Calculated properties

Within PET-OMat-S+D3(BJ) (machine-learned potential), monoclinic ordered GaTe0.25Se0.75 (#8) (+1.6% uniaxial strain along [010]) is found to have a strain energy per atom of 1.514 meV/atom and an axial stress under uniaxial loading (tensile positive) of 1.146 GPa.

Within MACE-MPA-0 (machine-learned potential), hexagonal GdPdAl (#189) is found to have a K_0 of 80 GPa.

trigonal Pt2NiAgAl6 (#156) was studied in MACE-MPA-0 (machine-learned potential), where its arithmetic mean of the Voigt and Reuss shear moduli equals 60.59 GPa, its E_VRH equals 157.4 GPa, its elastic stiffness constant C11 equals 201.8 GPa, its elastic stiffness constant C12 equals 88.51 GPa, its elastic stiffness constant C13 equals 87.48 GPa and its elastic stiffness constant C33 equals 248.7 GPa.

trigonal ZrPt2Se3Te3 (#157) (on the lattice of TiPt2Se3Te3) was studied in r2SCAN-L (remark: doubtful: the gap is so narrow that the bands may be crossed or inverted), where its calculated band gap equals 0.12 eV.

As measured, IrMn (P4/mmm) has a volume of 13.53 Å³/atom (diffraction). tetragonal IrMn (#123) was studied in LDA, where its mean atomic volume equals 12.2 Å³ per atom.

monoclinic C5H10N2O6 (#4) was studied in rVV10, where its calculated band gap equals 4.60 eV.

Experimentally, EuHg (Pm-3m) has a volume of 29.21 Å³/atom (diffraction). cubic EuHg (#221) (started as Pnma) was studied in PBEsol, where its mean atomic volume equals 27.4 Å³ per atom.

orthorhombic La3FeO6 (#36) was studied in PBEsol+SOC, where its maximum local spin moment equals 3.747 Bohr magnetons and its largest magnitude of the atomic orbital moment μ_L equals 0.018 Bohr magnetons.

Within r2SCAN+rVV10, trigonal VHf3S4Te4 (#156) (+3.6% shear strain between [11-20] and [0001]) is found to have a σ_shear of 0.226 GPa.

Within HSE06, alpha-NbO2 (I41/a) (+1% biaxial strain in the (001) plane) is found to have a calculated lowest direct bandgap of 1.591 eV, a strain energy per atom of 2.644 meV/atom and a ⟨σ_∥⟩ (tension positive) of 3.691 GPa.

Within WC, tetragonal SnZrGe2O8 (#111) (remark: doubtful: it includes the strain energy of another functional's geometry) is found to have a formation energy per atom of -1.93 eV per atom.

rhombohedral CaLa2SnO6 (#148) was studied in r²SCAN, where its mean atomic volume equals 14.5 Å³ per atom.